First-principles data

LaPtAlGe in Cmcm, +2% uniaxial strain along [010]; AM05; electronic DOS in a window of about ±0.2 eV centered on the Fermi energy: 0.607 states/eV per atom
Pt3Ni5 in P4/mmm; PET-OMat-S (machine-learned potential); second-order elastic constant C$_{44}$: 119.3 GPa; Poisson's ratio ν$_{H}$ in the Hill approximation: 0.320; polycrystalline longitudinal sound velocity: 4.757 km/s; polycrystalline shear wave velocity: 2.449 km/s; θ$_{D}$ from the mean sound velocity: 349.7 K
V2MoIr9 in P4/mmm; DFT-PBEsol (remark: without LO-TO splitting); maximum zone-center phonon frequency (no LO-TO splitting): 267 1/cm
PbBeZn2S4 in P3m1; DFT-HSE06; crystallographic density D$_{x}$: 4.644 g/cm^3; average nearest-neighbor distance ⟨d$_{NN}$⟩: 2.312 Å; a-axis length: 3.774 Å; cell length c: 13.77 Å; mean distance between the S site and its first-shell neighbors: 2.299 Å
Ti$_{4}$TaCrB$_{4}$ in P3m1; PET-OMat-S (machine-learned potential); cell volume per atom: 13.4 Å3/atom
RbLiPtF$_{6}$ in P-31c; DFT-PBEsol (remark: doubtful); CBM effective mass: 6.19 m0
C$_{18}$H$_{10}$Cl$_{2}$ in P-1, at 2 GPa; HSE06+D3(BJ) (remark: doubtful); CBM effective mass: 3.75 m0
CdNiO$_{2}$ in Pmmm; DFT-HSE06; theoretical band-gap energy: 1.63 eV
Cu$_{9}$In$_{2}$Ge in P4/mmm, -1% biaxial strain in the (110) plane; HISS+SOC; electronic DOS in a window of about ±0.4 eV centered on the Fermi energy: 0.238 states/eV per atom; total energy per atom referenced to zero strain: 1.839 meV atom⁻¹; mean in-plane stress σ$_{∥}$ (positive = tensile): -2.155 GPa
In$_{4}$NP$_{2}$As in Pm; DFT-PBEsol (remark: doubtful: the result may have an error that comes from the set-up or the analysis); mean distance between the In site and its first-shell neighbors: 2.432 Å
BaHfSe$_{3}$ in Amm2; DFT-PBEsol; formation energy per atom: -1.59 eV atom⁻¹
C$_{6}$H$_{18}$B$_{3}$Cl$_{6}$N$_{3}$Ge$_{3}$ in R3c, on the lattice of C6H18B3Cl6N3Si3; SevenNet-0+D3(BJ) (machine-learned potential); second-order elastic constant C$_{44}$: 6.27 GPa; Poisson's ratio ν$_{H}$ in the Hill approximation: 0.300
Na$_{2}$CdPb in Cmcm; DFT-HSE06; theoretical band-gap energy: 0.00 eV
Ga$_{4}$SiC$_{4}$ in P6$_{3}$mc; SevenNet-l3i5 (machine-learned potential); Voigt–Reuss–Hill shear modulus: 86.16 GPa; Hill-averaged Young's modulus: 217.1 GPa; second-order elastic constant C$_{11}$: 299.6 GPa; second-order elastic constant C$_{12}$: 120.0 GPa; second-order elastic constant C$_{13}$: 71.41 GPa; second-order elastic constant C$_{33}$: 247.4 GPa
CuAuInSn2 in P3m1; DFT-HSE06; cell volume per atom: 22.8 Å3/atom
Pd$_{6}$CuAuIn$_{2}$ in P-1, +1.6% biaxial strain in the (001) plane; HSEsol+SOC; theoretical band-gap energy: 0.00 eV
Ac2O3 in P-3m1, -1% biaxial strain in the (0001) plane; DFT-PBEsol; cell volume per atom: 17.7 Å3/atom [experiment: unstrained Ac2O3 (P-3m1): volume = 18.16 Å³/atom (diffraction)]
TiAl3N4 in Pm-3m; DFT-r2SCAN; electronic DOS in a window of about ±0.2 eV centered on the Fermi energy: 0.168 states/eV per atom
Sc$_{2}$MoO$_{6}$ in I-42m; mTASK; harmonic mean of the directional hole effective masses: 1.944 m0
Pd2BiTe in P-6m2, -1.2% uniaxial strain along [1-100]; MACE-MPA-0 (machine-learned potential); total energy per atom referenced to zero strain: 0.566 meV atom⁻¹; axial stress under uniaxial loading (tensile positive): -0.659 GPa
Ni2Ge3Si in Aem2, at 6 GPa; DFT-PBEsol; electronic DOS in a window of about ±0.4 eV centered on the Fermi energy: 0.342 states/eV per atom
Nb$_{2}$SnReSe$_{8}$ in Cm, +2.25% uniaxial strain along [010]; r2SCAN+rVV10; distance from selenium to the furthest atom in its first coordination sphere: 2.735 Å; mean transverse normal strain: -0.728 %
Hf$_{4}$NbMoN$_{6}$ in Amm2; LAK; electronic DOS in a window of about ±0.4 eV centered on the Fermi energy: 0.287 states/eV per atom
C$_{12}$H$_{16}$ZnN$_{2}$S$_{8}$ in C2/m; PET-OMAD-S+D3(BJ) (machine-learned potential); cell volume per atom: 12.2 Å3/atom